A (010) slab of orthorhombic NiGe (slab thickness = 3.5 Å) was studied in revPBE, where its vacuum work function equals 4.7 eV.
A neutral B monovacancy (site 1 of 2) in BN in P-6m2 (B-rich limit, 48-atom supercell) was studied in LDA (remark: doubtful: it includes the strain energy of another functional's geometry), where its formation energy E_f equals 10.7 eV.
A (100) slab of Ge5Si in Imm2 (H-terminated 8.0 Å slab) was studied in GGA-PBE, where its CBM depth below vacuum equals 3.3 eV.
Within GGA-PBEsol, a substitutional Cl impurity at the S site in a sheet of ordered Hf0.5Ti0.5SSe (1 of 12 replaced) is found to have a ΔE_sub of -0.6 eV.
Within GGA-PBEsol, the neutral H interstitial in BiAsO4 in P21/c (relative to the pure elements, supercell of 24 atoms) is found to have a formation energy E_f of 0.6 eV.
Within GGA-PBEsol, a (110) slab of NbC in F-43m (slab thickness = 10.2 Å) is found to have a mean density of states in a window of roughly ±0.2 eV centred on EF of 0.477 states/eV per atom.
Within GGA-PBE, a substitutional W impurity at the Na site in NaGa4 in I4/mmm (1 of 5 replaced) (remark: doubtful: it includes the strain energy of another functional's geometry) is found to have a ΔE_sub of 3.4 eV.
Within GGA-PBEsol, a (110) slab of CoAl (approx. thickness 10 Å, Ti instead of the outermost Al) is found to have a mean density of states in a window of roughly ±0.2 eV centred on EF of 0.876 states/eV per atom.
Within GGA-PBE, Mg substituting for Ga in GaAlP2 in P-4m2 (1 in 8) (remark: doubtful) is found to have a ΔE_sub of 0.7 eV.
Within optB88-vdW, a neutral Ge vacancy in La4InSnGe4 in P4/m (30-atom cell, from the pure elements) (remark: doubtful: it includes the strain energy of another functional's geometry) is found to have a formation energy E_f of 1.3 eV.
Within GGA-PBE, 3R-AgCrO2 (remark: not the ground state) is found to have an a-axis lattice constant of 3.020 Å, a lattice parameter c of 18.70 Å, a volumetric mass density of 6.474 g/cm³, a mean nearest-neighbour distance of 2.035 Å and a shortest interatomic distance of 2.005 Å. Experiment gives it a = 2.985, c = 18.51 Å (diffraction) and a density of 6.63 g/cm³ (delafossite type).
ordered NbMoS2.5Se1.5 in P3m1 was studied in GFN1-xTB (tight binding), where its mean density of states in a window of roughly ±0.4 eV centred on EF equals 0.517 states/eV per atom.
A (11-20) slab of Cd2PI in R3m (slab thickness = 4.3 Å) was studied in PBE+D3, where its valence band maximum below the vacuum level equals 5.5 eV.
An atomically thin sheet of SnPtS4 was studied in GGA-PBE, where its valence band maximum below the vacuum level equals 6.1 eV.
The neutral S self-interstitial in ordered CdS0.5Se0.5 in R3m (28 atoms/cell) was studied in HSE06@PBE, where its calculated max. energy gap near EF equals 1.661 eV and its calculated ε(lowest unoccupied) − ε(highest occupied) equals 1.661 eV.
A (11-20) slab of WTiC2 in P-6m2 (slab thickness = 7.2 Å) was studied in GGA-PBEsol, where its mean nearest-neighbour distance equals 2.012 Å, its film thickness t from the outermost nuclear positions equals 5.907 Å and its shortest interatomic distance equals 1.943 Å.
La2Mn3AuSi4 in C222 was studied in LDA, where its mean density of states in a window of roughly ±0.4 eV centred on EF equals 0.867 states/eV per atom, its spin polarization near the Fermi level equals -17.77 % and its maximum atom-resolved spin moment equals 2.493 μB.
MoO3 in R-3m was studied in GGA-PBEsol, where its a-axis lattice constant equals 5.361 Å, its lattice parameter c equals 6.563 Å, its volumetric mass density equals 4.390 g/cm³, its mean nearest-neighbour distance equals 1.895 Å and its average distance between Mo and its 6 nearest neighbours equals 1.895 Å. Experiment gives MoO3 (molybdite, Pnma) a density of 4.72 g/cm³.
ZnCdTi3O8 in R3m was studied in RPBE (remark: doubtful: it includes the strain energy of another functional's geometry), where its mixing energy relative to Zn2Ti3O8 and Cd2Ti3O8 in the R-3m structure equals 12.86 meV per atom.
Within GGA-PBEsol, NiAl7 in I4/mmm is found to have an a-axis lattice constant of 3.921 Å and a lattice parameter c of 15.57 Å.
Within LDA, a (001) slab of Ni3Zn2Sn2 in C2/m (slab thickness = 4.7 Å) is found to have a γ_surf of 1.6 J m-2.
Within PBE0@PBE, an atomically thin sheet of 1T-HfSe2 in P-3m1 (1L) is found to have a calculated VBM–CBM gap of 2.0 eV. When bulk HfSe2 (P-3m1) is measured, the band gap is 1.31 eV (20 K, transmittance and thermoreflectance).
Within GGA-PBE, BaNi2P2 in I4/mmm is found to have a volume per atom of 19 Å^3/atom.
Within GGA-PBE, a (11-20) slab of ordered Ga0.2Al0.8As0.6Sb0.4 in R3m (slab thickness = 4.2 Å) is found to have a γ_surf of 0.5 J m-2.
A (111) slab of CaF2-type NiSi2 (slab thickness = 18.7 Å) was studied in GGA-PBEsol, where its γ_surf equals 1.2 J m-2.
Within r²SCAN, a neutral Si antisite on the Ge site in ordered Si0.875Ge0.125 in Cm (Si-rich limit, 32-atom supercell) is found to have a formation energy E_f of 0.2 eV.
A substitutional Sn impurity at the Al site (next to 8 Al and 4 Ta) in TiTaAl6 in P4/mmm (1 of 24 replaced) was studied in GGA-PBE, where its ΔE_sub equals 1.3 eV.
Within r²SCAN, a substitutional Zr impurity at the Th site in ThAu in Cmcm (1 of 12 replaced) is found to have a ΔE_sub of 0.5 eV.
Within r2SCAN+rVV10, a sheet of GeBi2Te4 in R3m (1 layer) is found to have a calculated direct gap Eg,dir of 0.781 eV. In experiments on bulk GeBi2Te4 (R-3m), the band gap is 0.2 eV (0 K).
Within HSE06@PBE, the (010) surface of SnSiO4 in Cmmm (9.7 Å film) is found to have a valence band maximum below the vacuum level of 8.3 eV.
Mg2Ge2C2SeS in Fmm2 was studied in GGA-PBEsol, where its volume per atom equals 17 Å^3/atom.
A (001) slab of orthorhombic RhGe (slab thickness = 9.7 Å) was studied in GGA-PBE, where its mean density of states in a window of roughly ±0.2 eV centred on EF equals 0.560 states/eV per atom.